Computed values

HSEsol gives the (10-10) surface of FeCo3Pd2 (P-3m1) (4.5 Å film) (remark: doubtful: it includes the strain energy of another functional's geometry) an E_surf of 1.95 J m-2.

r2SCAN meta-GGA predicts that Ca substituting for La in La2RhPt3Si4 (C222) (1 in 6) has a substitution energy of 0.82 eV.

WC gives O_N in SnSc3CN (P-3m1, No. 164) (site fraction 1/6) an average DOS within approximately ±0.4 eV of the Fermi level of 0.350 states/eV per atom.

r2SCAN+D3(BJ) gives In_Ti in 1T-TiTe2 (P-3m1, No. 164) (site fraction 1/9) an a-axis length of 3.832 Å, a c-axis lattice parameter of 6.548 Å, an average distance from the dopant site to its 6 nearest neighbors of 2.920 Å and a relative change in volume per atom of 2.785 %.

HSE06 hybrid DFT predicts that Al5NiRh2Ru2(110) (P4mm, No. 99) (4.2 Å thick film) (remark: doubtful: it includes the strain energy of another functional's geometry) has an E_surf of 2.41 J m-2.

HSE06 hybrid DFT predicts that NbZrO4(001) (C2/m, No. 12) (19.2 Å thick film) (remark: doubtful: a missing or small moment may come from starting with too little spin, or none) has a work function φ of 2.46 eV.

HSE06 hybrid DFT gives Te_Sb (site 4 of 5) in Al6AsSb5 (Cm, No. 8) (site fraction 1/30) a computed width of the largest electronic gap close to EF of 1.475 eV and a computed energy gap between occupied and unoccupied states of 0.000 eV.

HISS gives Se_O (next to 1 Ti) in Ruddlesden-Popper TiSr2O4 (12.5% Se-doped) a computed width of the largest electronic gap close to EF of 3.784 eV and a computed energy gap between occupied and unoccupied states of 3.784 eV. Experiment gives undoped TiSr2O4 (I4/mmm) a band gap of 3.52 eV (powder, 295 K, diffuse reflectance).